{"formula": "MgZnSi2O6", "sg": "C2/c, #15", "xc": "r²SCAN", "hole mass in the heaviest direction [mₑ]": 11.75, "holes' distance to the next band at their edge [eV]": 0.13, "electrons' least distance to the next band, among the states near their edge [eV]": 2.36, "holes' least distance to the next band, among the states near their edge [eV]": 0.00, "distance from the electrons' edge to the other spin's [eV]": 0.00, "distance from the holes' edge to the other spin's [eV]": 0.00}
{"formula": "SrInGa", "sg": "P63/mmc, #194", "xc": "r²SCAN", "energy of formation [eV/atom]": -0.5}
{"formula": "Li2CdBr4", "sg": "I-42m, #121", "xc": "r²SCAN", "electronic permittivity": 3.05}
{"formula": "Ni(CN)2", "sg": "Fmm2, #42", "xc": "HSE", "computed band gap [eV]": 4.5, "experimental value": "Ni(CN)2 (I41/amd): band gap 2.0 eV (powder, diffuse reflectance edge)"}
{"formula": "RbSnF3", "sg": "R3c, #161", "xc": "r²SCAN", "energy of formation [eV/atom]": -2.7}
{"formula": "CsAlMo2O8", "sg": "P-3", "xc": "r²SCAN", "density [g/cm³]": 3.75, "cohesive energy [eV/atom]": 5.64}
{"formula": "beta-magnesium arsenide", "case": "start: r²SCAN", "xc": "GW (G0W0 from r2SCAN)", "computed band gap [eV]": 2.0, "experimental value": "Mg3As2 (cubic, Ia-3): band gap 2.6 eV"}
{"formula": "Pb2InSbO6", "sg": "R3", "xc": "r²SCAN", "net moment [μB/atom]": 0.0}